YSc$_{2}$Ga$_{3}$N$_{6}$ (space group No. 5) (+0.5% biaxial strain in the (010) plane) was studied in GGA-PBEsol, where its orientationally averaged effective hole mass (harmonic average) equals 0.418 mₑ, its E$_{strain}$ equals 0.636 meV atom⁻¹ and its mean biaxial stress (tension positive) equals 2.056 GPa.
Within HSE06@PBE, In4P3As (space group Amm2) (-2% uniaxial strain along [001]) is found to have a calculated E$_{gap}$ of 0.99 eV.
Y3TaO7 (space group C2221) was studied in GGA-PBEsol, where its volume equals 13.1 A^3/atom. As measured, it has a volume of 13.17 Å³/atom (diffraction).
Within GGA-PBEsol, LaSr4 (space group R-3m) is found to have a volume of 47.2 A^3/atom.
Within SevenNet-l3i5 (machine-learned potential), Hf$_{4}$CdSnC$_{2}$ (space group No. 187) is found to have a C$_{44}$ of 44.95 GPa.
Within SCAN, a sheet of MgZnCl4 is found to have an ionization potential of 8.37 eV.
Within GGA-PBEsol, YBi2FeO6 (space group R3) is found to have a maximum local spin moment of 3.912 Bohr magnetons.
RuHfSr<sub>2</sub>O<sub>6</sub> (space group #87) (+2% (100) biaxial strain, out-of-plane dimension fixed) was studied in GGA-PBEsol, where its mean nearest-neighbour (NN) spacing equals 2.137 angstrom, its minimum distance from Hf to its nearest neighbors equals 2.060 angstrom and its distance from hafnium to the furthest atom in its first coordination sphere equals 2.083 angstrom.
Within LDA, rock salt TiN (space group No. 225) (+2% biaxial strain in the (110) plane) is found to have a density of electronic states g(E) within roughly 0.2 eV on either side of the Fermi level of 0.423 states/eV per atom and a ⟨v$_{F}$⟩ of 6.968 10⁵ m/s.
Within GGA-PBE, rock salt CdS (space group No. 225) is found to have a calculated direct band gap of 1.618 eV. Measurements on CdS (greenockite, P63mc) find a band gap of 2.4 eV.
Within GGA-PBE, monoclinic NaOH (-1% biaxial strain in the (001) plane) is found to have an E$_{strain}$ of 0.721 meV atom⁻¹ and a mean biaxial stress (tension positive) of -1.062 GPa.
AlBN2 (space group P3m1) (+2% biaxial strain in the (0001) plane) was studied in GLLB-SC, where its orientationally averaged effective hole mass (harmonic average) equals 0.986 mₑ.